Calculated properties

PBE predicts that ZrCd3 [Pm-3m] has a volume of 21.7 Å³/atom. Experimentally, ZrCd3 (P4/mmm) has a volume of 20.99 Å³/atom (diffraction). EAM (force field) predicts that nickel monoaluminide [C2/m] (+1% equibiaxial strain in (010)) has a volume of 12.4 Å³/atom. Experimentally, unstrained NiAl (Pm-3m) has a volume of 11.96 Å³/atom (diffraction). PBE+U predicts that a sheet of CrOBr (-1.5% biaxial strain in its plane) has an electron affinity of 4.99 eV. HSE06 predicts that NaBiSn2O6 [P4mm] (lattice parameters set to NaBiTi2O6 values) has a calculated smallest direct gap of 3.952 eV. PBE gives Ti4CrN5 [R-3m] (6 GPa) a density of states within about 0.2 eV of the Fermi level of 0.423 states/eV per atom, a spin polarisation near the Fermi level of -3.89 % and a largest spin moment on one atom of 2.201 μB. PBE gives ordered Sn0.1Si0.4Ge0.5 [Imm2] (remark: doubtful) a mean electron mass of 0.27 m_e. PBEsol gives CoAuSn8 [C222] a volume of 23.2 Å³/atom. PBEsol predicts that Zn3Ge3P4I4 [Imm2] has a density of states within about 0.4 eV of the Fermi level of 0.322 states/eV per atom. PET-OMat-S (machine-learned potential) predicts that AgRu3 [Pm-3m] (lattice parameters set to Ru3Rh values) (remark: without LO-TO splitting) has a top optical phonon of 243 cm-1. PBE predicts that CoCl2 [I-42d] (remark: not the ground state) has a volume of 27.8 Å³/atom. Experimentally, CoCl2 (R-3m) has a volume of 21.09 Å³/atom (diffraction). SevenNet-l3i5 (machine-learned potential) predicts that rutile-type cobalt(II) fluoride (-1.6% equibiaxial strain in (001)) has a volume of 12.0 Å³/atom. As measured, unstrained CoF2 (P42/mnm) has a volume of 11.68 Å³/atom (diffraction). LDA predicts that TiNiAl [Amm2] (uniaxial [010] strain of +2%) has a volume of 13.4 Å³/atom. rev-vdW-DF2 gives fcc indium a volume of 26.9 Å³/atom. When In (I4/mmm) is measured, the volume is 26.02 Å³/atom (diffraction). PET-MAD-S 1.6 (machine-learned potential) gives β-quartz silica (+1% equibiaxial strain in (11-20)) an energy relative to the unstrained cell of 1.775 meV/atom and a mean in-plane stress, positive in tension of 2.072 GPa. r2SCAN gives Cs2AuPI6 [P4/mmm] a density of 5.325 g/cm³, a mean distance to the nearest neighbour of 3.062 Å, a lattice constant a of 5.674 Å, a lattice constant c of 12.16 Å and a mean distance from the P site to its 6 nearest neighbours of 2.822 Å. PBEsol predicts that TaNbMoP3 [R3] (+1.6% biaxial strain in the (10-10) plane) has a lattice constant c of 9.952 Å, a density of 8.355 g/cm³, a mean distance to the nearest neighbour of 2.502 Å, a shortest distance from Ta to its first shell of neighbours of 2.507 Å, a longest distance from Ta to its first shell of neighbours of 2.526 Å and a strain normal to the (10-10) plane of -1.327 %.